DFT results

crystal & symmetry & system & functional & cell volume per atom [Å^3/atom] & lab value \\
\hline
ε-ZrH2 & I4/mmm & - & PBEsol & 9 & volume 9.25 Å³/atom (diffraction) \\
GaB3P4 & P-43m & - & PBEsol & 13 & - \\
rock-salt sodium bromide & Fm-3m, #225 & -1% biaxial strain in the (110) plane & SCAN & 26 & unstrained NaBr (Fm-3m): volume 26.64 Å³/atom (diffraction) \\
NaNCO & R3m & +2% biaxial strain in the (0001) plane & SevenNet-0 (machine-learned potential) & 15 & unstrained NaNCO (R3m): volume 13.93 Å³/atom (diffraction) \\
hexagonal ReB2 & P63/mmc & at 16 GPa & r2SCAN & 9 & ReB2 (P63/mmc) at ambient pressure: volume 9.08 Å³/atom (diffraction) \\
tetragonal GaBP2 & P-4m2, #115 & -1.5% biaxial strain in the (001) plane & optB88-vdW & 16 & - \\
LaGa6 & Pm-3m & - & MS2 & 28 & - \\
face-centered cubic palladium & - & - & LDA & 14 & volume 14.71 Å³/atom (diffraction) \\
tetragonal MoSiAs & P4/nmm, #129 & - & PBEsol & 15 & - \\
hcp La & P63/mmc & - & PBEsol & 34 & La (Fm-3m): volume 37.30 Å³/atom (diffraction) \\
bcc molybdenum & - & - & LDA & 15 & volume 15.59 Å³/atom (diffraction) \\
Al2AsSb & P-4m2 & +1.5% biaxial strain in the (001) plane & PET-OMat-S (machine-learned potential) & 27 & - \\
ThCr2Si2-type BaCu2S2 & - & - & PET-OMat-S (machine-learned potential) & 19 & BaCu2S2 (Pnma): volume 19.67 Å³/atom (diffraction) \\
trigonal Ta2WCN2 & P3m1, #156 & - & r2SCAN & 11 & - \\
rhombohedral NiCuAl2 intermetallic & R3m, #160 & - & PBEsol & 13 & - \\
rock-salt strontium sulphide & Fm-3m, #225 & - & PBE+D3 & 27 & volume 27.26 Å³/atom (diffraction) \\